Calculated properties

* rhombohedral GeScSbTe4 (R3m, #160): LDA cell volume per atom 28.5 Å^3/atom
* orthorhombic LaPd intermetallic (Cmcm, #63): PBEsol formation energy from the elements -0.77 eV/atom [lab value: formation enthalpy = -150 kJ/mol (298 K, high temperature calorimetry)]
* hexagonal SiGe (P6_3/mmc, #194): PET-OMAD-S (machine-learned potential) shear modulus (VRH average) 27.41 GPa, polycrystalline Young's modulus (Hill) 73.94 GPa, total-energy difference E − E_Cm 263.9 meV per atom
* B2 PdLi: PET-OMat-S (machine-learned potential) cell volume per atom 13.4 Å^3/atom [lab value: volume = 13.31 Å³/atom (diffraction)]
* monoclinic YAlO3 (yttrium aluminum oxide) (C2/m, #12): PBE cell volume per atom 11.3 Å^3/atom [lab value: YAlO3 (P63/mmc): volume = 12.34 Å³/atom (diffraction)]
* NbMo2ReS8 (niobium molybdenum rhenium sulfide), 2D form: RPBE electron affinity χ 4.31 eV
* alpha-GeTe (R3m): LDA (remark: without LO-TO splitting) highest Γ-point phonon frequency 139 cm⁻¹ [lab value: highest zone-centre phonon = 127 cm⁻¹ (rhombohedral ferroelectric, Raman scattering)]
* TlGeVO5 (C2/c): PBE+U net magnetic moment μ 0.12 μB/atom
* CuPt-ordered Ga2PAs: SevenNet-0 (machine-learned potential) configurational energy (P-4m2 ordering taken as zero) 4.125 meV per atom
* orthorhombic RuSe2 (ruthenium selenide) (Pnnm, #58): HSEsol calculated band gap 1.30 eV [lab value: RuSe2 (Pa-3): optical gap = 1.0 eV (300 K, direct)]
* monoclinic W2Mo2S7Se (Pm, #6), -3% uniaxial strain parallel to [010]: WC (remark: doubtful) electron band mass 0.57 m_e
* tetragonal WSi2 (I4/mmm, #139), -1% uniaxial strain parallel to [100]: PBEsol min. optical phonon freq. at Γ (imag. as negative) 266.3 cm⁻¹
* orthorhombic BaHfInSi2 (barium hafnium indium silicide) (Cmmm, #65): PBE density of states N(E) averaged over approximately EF ± 0.2 eV 0.394 states/eV per atom
* rutile SnO2 (P42/mnm), +3.6% biaxial strain in the (001) plane: PET-OMat-S+D3(BJ) (machine-learned potential) (remark: without LO-TO splitting) highest Γ-point phonon frequency 664 cm⁻¹ [lab value: unstrained SnO2 (rutile, P42/mnm): highest zone-centre phonon = 779.5 cm⁻¹ (powder, 80 K, Raman spectroscopy)]
* rhombohedral Y3ScO6 (yttrium scandium oxide) (R3, #146), (10-10) plane strained biaxially by +1%: LDA calculated smallest valence-to-conduction band gap at the same k-point 4.638 eV
* pre-perovskite PbTiO3 (I4/m, #87), (001) plane strained biaxially by +2%: PBEsol electron band mass 1.05 m_e
* hexagonal TaNb2N3 (tantalum niobium nitride) (P-6m2, #187), -2% uniaxial strain parallel to [11-20]: PBEsol cell volume per atom 10.5 Å^3/atom
* monoclinic Sn2SSe (Cm, #8): PBE (remark: doubtful: it includes the strain energy of another functional's geometry) configurational energy (Pmn21 ordering taken as zero) -0.191 meV per atom
* MoSeS, sheet: HSE06 calculated band gap 2.00 eV
* CaBi2O4 (Cmcm): BLYP (remark: doubtful: it includes the strain energy of another functional's geometry) total-energy difference E − E_R3m 64.22 meV per atom
* PbCdTe2O6 (Pm): PBE0@PBE calculated smallest valence-to-conduction band gap at the same k-point 3.369 eV
* trigonal TiO2 (titanium oxide) (P3_221, #154), -0.8% uniaxial strain parallel to [1-100]: r²SCAN strain energy 0.247 meV per atom, longitudinal stress in uniaxial tension (+) or compression (−) -0.402 GPa
* Sn2Ta2O7 (Fd-3m): PBE0@PBE calculated smallest valence-to-conduction band gap at the same k-point 3.479 eV
* ErCuNiSi2 (I-4m2): PBE calculated band gap 0.00 eV